DFT results

DFT-r2SCAN gives monoclinic InHf2TaO8 in C2/c a volume per atom of 12.2 Å3/atom.
DFT-r2SCAN gives hexagonal Ca3(CN2)S2 in P6_3/mmc a volume per atom of 19.0 Å3/atom.
DFT-r2SCAN gives hexagonal BaScCu4 in P6/mmm a volume per atom of 20.0 Å3/atom.
Experimentally, BaCu2S2 (Pnma) has a volume of 19.67 Å³/atom (diffraction). r2SCAN+rVV10 gives BaCu2S2 in Pnma a volume per atom of 18.9 Å3/atom.
r2SCAN+rVV10 predicts that rhombohedral Ta2Se2S in R3m has a volume per atom of 19.1 Å3/atom.
DFT-r2SCAN predicts that hexagonal Y3Ir2PtSn3 in P-62m has a volume per atom of 21.2 Å3/atom.
As measured, SiP2O7 (P21/c) has a volume of 11.01 Å³/atom (diffraction). DFT-r2SCAN predicts that hexagonal SiP2O7 in P6_3/m has a volume per atom of 11.6 Å3/atom.
DFT-r2SCAN predicts that cubic ordered Cs0.75K0.25F in Pm-3m has a volume per atom of 25.6 Å3/atom.
r2SCAN+rVV10 predicts that tetragonal Tl3IBr2 in P4/mmm has a volume per atom of 32.7 Å3/atom.
DFT-r2SCAN gives orthorhombic YIrGa in Pnma a volume per atom of 18.9 Å3/atom.
r2SCAN+rVV10 gives tetragonal KScAsF in P4/mmm a volume per atom of 21.5 Å3/atom.
DFT-r2SCAN predicts that Hf6Hg4C5 in R-3m has a volume per atom of 15.8 Å3/atom.
DFT-r2SCAN predicts that monoclinic BaPd2Ga2 in P2_1/c has a volume per atom of 22.9 Å3/atom.
DFT-r2SCAN gives trigonal Sr2Zn2O2SeS in P3m1 a volume per atom of 19.9 Å3/atom.
r2SCAN+rVV10 predicts that monoclinic AlSbO4 in P2/c has a volume per atom of 9.9 Å3/atom.
r2SCAN+rVV10 predicts that La3InI3 in Pm-3m has a volume per atom of 38.5 Å3/atom.
As measured, LaB3O6 (C2/c) has a volume of 10.60 Å³/atom (diffraction). DFT-r2SCAN predicts that alpha-LaB3O6 has a volume per atom of 10.6 Å3/atom.
DFT-r2SCAN gives orthorhombic Ni4CdB4 in Pmmn a volume per atom of 9.2 Å3/atom.
DFT-r2SCAN gives orthorhombic Tb2TiN2S2 in Cmce a volume per atom of 16.1 Å3/atom.
As measured, BaY2PdO5 (P4/mbm) has a volume of 13.78 Å³/atom (diffraction). DFT-r2SCAN gives BaY2PdO5 in P4/mbm a volume per atom of 13.9 Å3/atom.
r2SCAN+rVV10 predicts that rhombohedral BaRuO5 in R32 has a volume per atom of 14.2 Å3/atom.
DFT-r2SCAN gives tetragonal BaRu2Sb2 in I4/mmm (spin polarisation off) a volume per atom of 24.6 Å3/atom.
As measured, LaRu4B4 (P42/n) has a volume of 12.68 Å³/atom (diffraction). DFT-PBE predicts that LaRu4B4 in P42/n has a volume per atom of 12.8 Å3/atom.
DFT-r2SCAN gives tetragonal HoNiCuSi2 in P4/nmm a volume per atom of 15.0 Å3/atom.
r2SCAN+rVV10 gives monoclinic As2TeSe2 in P2_1/c a volume per atom of 27.6 Å3/atom.
Experiment gives LaCo2As2 (I4/mmm) a volume of 17.21 Å³/atom (298 K, diffraction). DFT-r2SCAN gives tetragonal LaCo2As2 in I4/mmm (spin polarisation off) a volume per atom of 17.4 Å3/atom.
DFT-r2SCAN predicts that triclinic SnRu6Mo12Se24 in P-1 has a volume per atom of 21.6 Å3/atom.
DFT-PBE gives hexagonal Zr2Be2I in P-6m2 a volume per atom of 18.1 Å3/atom.
Experiment gives MgF2 (P42/mnm) a volume of 10.88 Å³/atom (diffraction). DFT-r2SCAN gives MgF2 in Pnma a volume per atom of 11.6 Å3/atom.
DFT-r2SCAN gives monoclinic La3Lu3Se7S2 in P2_1/m a volume per atom of 26.4 Å3/atom.
When InTeBr (P21/c) is measured, the volume is 34.31 Å³/atom (diffraction). r2SCAN+rVV10 predicts that monoclinic InTeBr in P2_1/c has a volume per atom of 34.7 Å3/atom.
DFT-r2SCAN predicts that AcAl11SiO17N2 in P63mc has a volume per atom of 9.4 Å3/atom.